| formula | symmetry | case | functional | result | experimental value |
|---|---|---|---|---|---|
| trigonal RhPd | P$\bar{3}$m1, trigonal | (10$\bar{1}$0) surface, 9.4 Å film | DFT-PBEsol | γ$_{surf}$ 2.0 J/m2 | - |
| TaW2Mo2Si10 | I4/mmm | - | rev-vdW-DF2 | density of states within about 0.4 eV of the Fermi energy 0.181 states/eV per atom | - |
| tetragonal CeCoGe$_3$ | I4mm, tetragonal | (100) surface, 10.6 Å film | DFT-HSE06 | calculated energy band gap 0.0 eV | bulk CeCoGe3 (I4mm): band gap 0 eV (a metal, no gap) |
| rutile HfO$_2$ | P4$_2$/mnm, tetragonal | neutral interstitial O (O$_\text{i}$), 24-atom cell | DFT-r2SCAN | maximum host-atom displacement 0.619 Å | - |